DFT results

Formula & Space group & System & lab value & Functional & Remark & Result \\
\hline
Na3OCl & Pm-3m & +2% biaxial strain in the (111) plane, other dimensions held & - & TASK & - & calculated smallest direct gap 4.571 eV \\
MgLiBi & F$\bar{4}$3m, cubic & - & - & SevenNet-0 (machine-learned potential) & - & longitudinal speed of sound in a polycrystal 2.722 km/s; transverse speed of sound in a polycrystal 1.068 km/s; elastic Debye temperature 124.9 K \\
CdMnTe$_{2}$ & P$\bar{3}$m1, trigonal & - & - & r²SCAN & - & volume 27 Å³/atom \\
YTaO$_{4}$ & P4/nbm, tetragonal & - & YTaO4 (P2/c): volume = 12.22 Å³/atom (diffraction) & PBEsol & - & volume 12 Å³/atom \\
RbCaBr$_{2}$I & Pmma, orthorhombic & - & - & AM05 & without LO-TO splitting & highest zone-center phonon 213 cm-1 \\
Ti$_{4}$ZnSnN$_{2}$ & P$\bar{6}$m2, hexagonal & +0.5% biaxial strain in the (0001) plane & - & optB86b-vdW & - & density of states within about 0.2 eV of the Fermi level 0.599 states/eV per atom; energy relative to the unstrained cell 0.453 meV/atom; mean in-plane stress, positive in tension 1.299 GPa \\
cubic perovskite SrSnO$_{3}$ & - & - & SrSnO3 (Pnma): volume = 13.13 Å³/atom (diffraction) & AM05 & - & volume 13 Å³/atom \\
zinc-blende Si$_{0.5}$Ge$_{0.5}$ & - & - & - & GW (G0W0 from PBE) & - & calculated smallest direct gap 2.548 eV \\